Calculated properties

[PBEsol+D3(BJ)] orthorhombic HgO, biaxial ε∥ = +1%, (001) plane (remark: doubtful: it relaxed to a cell whose proportions differ from the given one's by over 8%): volume = 14.4 Å³ per atom [expt.: unstrained HgO (Pnma): volume 16.07 Å³/atom (diffraction)]
[SevenNet-0+D3(BJ) (machine-learned potential)] antifluorite Mg2C, (001) in-plane biaxial strain of +3%, no out-of-plane cell relaxation: lowest optical phonon at the zone centre (negative if imaginary) = 317.4 cm⁻¹
[PET-OMat-S (machine-learned potential)] Ga2AlSb3 [I-4m2], +1.2% uniaxial strain along [100]: mean lattice thermal conductivity at 300 K = 26.34 W/(m K), lattice thermal conductivity across the c axis at 300 K = 28.34 W/(m K), mean lattice thermal conductivity at 300 K with a single isotope of each element = 26.75 W/(m K)
[MACE-MPA-0 (machine-learned potential)] TaHfN [#31]: shear modulus (Hill average) = 90.22 GPa, Young's modulus (Hill average) = 236.3 GPa, Poisson's ratio (Hill average) = 0.310, longitudinal speed of sound in a polycrystal = 4.779 km/s, transverse speed of sound in a polycrystal = 2.509 km/s, elastic Debye temperature = 343.2 K
[HSE] Cu2SiS2Te [#44], at 16 gigapascals: theoretical smallest direct gap = 1.917 eV
[DFT-LDA] SrO2 [#63]: theoretical band gap = 2.45 eV
[r²SCAN] Ag4ScY [#65]: lattice constant a = 5.141 Å, lattice constant b = 9.063 Å, lattice constant c = 5.127 Å, density = 7.860 g/cm³, mean distance to the nearest neighbour = 2.948 Å
[rVV10] Ge3S5Se [#8] (remark: without LO-TO splitting): highest zone-center phonon frequency = 350 cm⁻¹
[HSE] Ca4As2BrI [R-3m], +1.5% shear strain between [11-20] and [1-100]: theoretical smallest direct gap = 2.390 eV
[r²SCAN] CuAuCs4As2 [#12], at 4 gigapascals (remark: doubtful): mean electronic relative permittivity = 7.237, long-wavelength refractive index (mean over directions) = 2.690
[r2SCAN+SOC] Sc2PBi [#194], at 1.5 gigapascals: volume = 22.2 Å³ per atom
[AM05] Al4Sb3As [R-3m], at 6 GPa: volume = 20.2 Å³ per atom
[GGA-PBEsol] Cd2SrO3 [#71]: bulk modulus = 105 GPa
[r2SCAN-L] Rh2Ta [#11]: volume = 15.3 Å³ per atom
[GGA-PBEsol] MgZnO2 [R3m], -1% biaxial strain in the (0001) plane (remark: without LO-TO splitting): highest zone-center phonon frequency = 550 cm⁻¹
[GGA-PBEsol] NiMgO2 [#47]: bulk modulus = 189 GPa
[r²SCAN] Au2MgSiTe4 [#121] (remark: without LO-TO splitting): highest zone-center phonon frequency = 336 cm⁻¹
[HSE] Pt3Pd3Nb2 [#21]: bulk modulus = 250 GPa
[PET-OMat-S (machine-learned potential)] PdCoY2C [#123]: bulk modulus = 112 GPa
[DFT-LDA] AsSeCl [C2/m], at 3 GPa: lowest optical phonon at the zone centre (negative if imaginary) = 75.76 cm⁻¹
[GGA-PBEsol] InGaCaS4 [#125]: formation energy = -1.02 eV per atom
[HSE12s] ordered CdPbS0.5SeTe0.5 [#38]: theoretical band gap = 1.23 eV
[GGA-PBEsol] AuIr3 [#166], biaxial ε∥ = -1%, (0001) plane: lowest optical phonon at the zone centre (negative if imaginary) = 58.96 cm⁻¹
[HSE] Pb3BaF8 [#221]: volume = 18.1 Å³ per atom
[HSE06+BSE] HfMgN2 [#166]: refractive index at 589 nm with excitons = 2.920
[AM05+SOC] CoYSi2 [#63]: density of states within about 0.2 eV of the Fermi level = 0.497 states/eV per atom
[GGA-PBEsol] Ga4AlSr [#191]: volume = 20.0 Å³ per atom
[GGA-PBEsol] NiCoMg4O6 [#12]: formation energy = -2.02 eV per atom
[r²SCAN] Nb2Ta4C3 [#156]: volume = 13.9 Å³ per atom
[SCAN+rVV10] YLiS2 [#141]: volume = 20.2 Å³ per atom
[PET-OMAD-S (machine-learned potential)] BiInRb2I6 [#146], at 2 gigapascals (remark: doubtful; without LO-TO splitting): highest zone-center phonon frequency = 126 cm⁻¹
[HSE] AlFeO4 [#14], using the RuAlO4 cell parameters: net magnetic moment = 0.50 μB per atom